C2H6Zn (P21/c, no. 14), at a pressure of 0.5 GPa | HSE06+D3 | a-axis lattice constant 3.888 Å | b-axis lattice constant 6.772 Å | c 7.378 Å | mass density 1.870 g cm⁻³ | average nearest-neighbor distance ⟨d_NN⟩ 1.186 Å | shortest bond length from Zn to its first coordination sphere 1.935 Å; vs measured: C2H6Zn (P21/c): a = 7.457 Å (single crystal, 150 K, single-crystal X-ray diffraction, on the paper's own axes)
zinc orthostannate (Zn2SnO4) (I-42m, no. 121) | HLE17 | calculated minimum direct energy gap 2.364 eV
KNaTeBr6 (P312), +1% uniaxial strain along [11-20], other dimensions held | HSE06 | calculated energy band gap 3.3 eV
GaRu2YSi (I4mm, no. 107) | MACE-MPA-0 (machine-learned potential) | Voigt–Reuss–Hill shear modulus 51.67 GPa | E_Hill 134.0 GPa | elastic constant C11 180.8 GPa | elastic constant C12 82.05 GPa | elastic constant C13 75.92 GPa | elastic constant C33 161.0 GPa
TaPSe (Immm, no. 71) | SevenNet-0 (machine-learned potential) (remark: without LO-TO splitting) | highest Γ-point phonon frequency 386 1/cm
Al4NPSbAs (I-4, no. 82) | r2SCAN | mass density 3.720 g cm⁻³ | average nearest-neighbor distance ⟨d_NN⟩ 2.153 Å | a-axis lattice constant 5.453 Å | c 10.50 Å | Al-site bond distance averaged over the first neighbor shell 1.951 Å
Ag2CuZn (P4mm) | OFR2 | D(E) averaged from about 0.2 eV below to about 0.2 eV above E_F 0.274 states/eV per atom | average v_F 11.17 10⁵ m/s
Mn2LiIO6 (R3, no. 146) | r2SCAN+rVV10 | hole conductivity effective mass (directional harmonic mean) 1.474 m_0 | highest spin moment of any atom 4.048 μB